Calculated properties

barium titanium nickel antimonide BaTiNi2Sb2 (R3m), uniaxial [0001] strain of +2% / GGA-PBEsol / volume 22.2 Å^3/atom
N4 O4 Sb1 Ta3 (Cm) / GGA-PBEsol / ΔHf -1.59 eV atom⁻¹
S5 Se1 Sn6 (P-3m1) / GGA-PBEsol / modulus of rigidity (Hill average) 32.89 GPa / Hill Young's modulus EH 83.58 GPa / elastic stiffness c11 103.2 GPa / elastic stiffness c12 31.50 GPa / elastic stiffness c13 47.84 GPa / elastic stiffness c33 85.92 GPa
cerium nickel arsenide CeNiAs (P63/mmc) / HSE03 / net magnetization 0.34 Bohr magnetons per atom
molybdenum chromium silicide Mo3Cr3Si2 (R32) / r²SCAN / volume 13.0 Å^3/atom
La1 O6 Ru2 Sb1 (R32) / CHGNet 0.3.0 (machine-learned potential) (remark: without LO-TO splitting) / ω_max(Γ) 530 1/cm
barium tin lead oxide Ba2SnPbO6 (P4/mmm), pressurized to 12 GPa / r²SCAN / volumetric change -7.107 %
TaMn3Zn4 intermetallic (Cmmm) / GGA-PBEsol / unit cell dimension a 7.228 Å / unit cell dimension b 10.93 Å / lattice parameter c 2.724 Å / volumetric mass density 9.370 g cm⁻³ / mean nearest-neighbor separation 2.588 Å / shortest Ta nearest-neighbour distance 2.596 Å
yttrium scandium gallium nitride YScGaN3 (Imm2) / GLLB-SC / calculated energy band gap 2.63 eV
ScGeSbTe4 (R3m), -1% biaxial strain in the (0001) plane / rVV10 (remark: doubtful) / density of states within about 0.2 eV of the Fermi energy 0.057 states/eV per atom
α-quartz germanium dioxide / GGA-PBEsol / min. optical phonon freq. at Γ (imag. as negative) 120.4 1/cm / direction-averaged optical dielectric constant 3.176 / n∞ (orientational average) 1.782 / birefringence (ne − no) 0.033 [expt.: refractive index 1.735 (quartz), size of the birefringence 0.04 (hexagonal); GeO2 (P42/mnm): electronic permittivity 4.4 (along c)]
Cd4 Se1 Te3 (P-43m), [001], [110] shear strain component = +5.4% / HSE06@PBE / calculated energy band gap 1.16 eV